Task: estimate the RS-DDH result for C7H8N4S (space group P21) (-3% biaxial strain in the (001) plane).
Answer: calculated energy band gap 4.82 eV

Q: What does PBEsol give for Li4Lu (space group I4/m)?
A: The volume is 21.0 Å³/atom.

Task: estimate the rev-vdW-DF2 result for TaW6Nb (space group P4/mmm).
Answer: ΔH_f -0.08 eV atom⁻¹

Task: estimate the HSE06 result for rhombohedral LaAlO3 (space group R-3c) (+3.6% shear strain between [1-100] and [11-20]).
Answer: calculated energy band gap 5.15 eV
When unstrained LaAlO3 (R-3c) is measured, the band gap is 5.6 eV (single crystal, optical measurement).